First-principles data

We ran GGA-PBEsol on orthorhombic V-Pt-Ni compound VPtNi in Pmmm (-1.5% (001) biaxial strain) and found that its volume per atom is 12.4 Å³ per atom.
When δ′-dititanium nitride (+3% (001) biaxial strain) is calculated with optB88-vdW, the electronic DOS g(E$_{F}$) is 0.527 states/eV per atom.
When monoclinic SnSiO$_{4}$ in C2 (under uniaxial strain of +1.5% in the [010] direction) is calculated with LDA, the strain-induced change in total energy is 0.406 meV per atom and the σ (uniaxial, tension positive) is 0.572 GPa.
When orthorhombic SnF$_{2}$Br$_{2}$ in Cmmm (-2.4% (010) biaxial strain) is calculated with rVV10, the strain-induced change in total energy is 12.28 meV per atom and the mean in-plane stress (negative in compression) is -3.087 GPa.
We ran PW91 on tetragonal Lu-Ag-Ga compound Lu$_{2}$AgGa in P4/mmm (at 6 GPa) and found that its electronic DOS in a window of about ±0.2 eV centered on the Fermi energy is 0.520 states/eV per atom.
When monoclinic NbWCN in Cm is calculated with SevenNet-l3i5 (machine-learned potential), the volume per atom is 10.9 Å³ per atom.
Measurements on Ge0.875Sn0.125 (alloy, diamond cubic, biaxially strained, Fd-3m) find a highest zone-centre phonon of 291.1 cm⁻¹ (film, 300 K, Raman spectroscopy). When SnGe7 in Amm2 is calculated with GGA-PBE (remark: without LO-TO splitting), the highest phonon wavenumber at q = 0 (without LO–TO splitting) is 268 1/cm.
When rhombohedral Ag$_{3}$AsO$_{3}$ in R3c (+2% (0001) biaxial strain) is calculated with SevenNet-0 (machine-learned potential), the volume per atom is 14.8 Å³ per atom.
We ran GGA-PBEsol on rhombohedral Ti$_{2}$CSi in R$\bar{3}$m (+0.75% (10$\bar{1}$0) biaxial strain) and found that its lattice parameter along the a axis is 3.019 Å, its lattice parameter c is 19.43 Å, its mass density is 4.384 g/cc, its ⟨d$_{NN}$⟩ is 2.249 Å, its shortest C nearest-neighbour distance is 2.096 Å and its distance from carbon to the furthest atom in its first coordination sphere is 2.106 Å.
When cubic Sr$_{3}$PCl$_{3}$ in Pm$\bar{3}$m (cell parameters taken from Ca$_{3}$PCl$_{3}$) is calculated with GGA-PBE, the n$_{e}$ − n$_{o}$ is 0.000.
We ran PET-OMat-S (machine-learned potential) on hexagonal Y-Ni-Al compound YNi$_{2}$Al$_{3}$ in P6/mmm and found that its volume per atom is 15.9 Å³ per atom.
We ran TPSS on tetragonal Sr-Cd-Al-Bi compound Sr$_{2}$CdAlBi$_{4}$ in I$\bar{4}$m2 (-3% (001) biaxial strain) and found that its electronic DOS in a window of about ±0.2 eV centered on the Fermi energy is 0.262 states/eV per atom.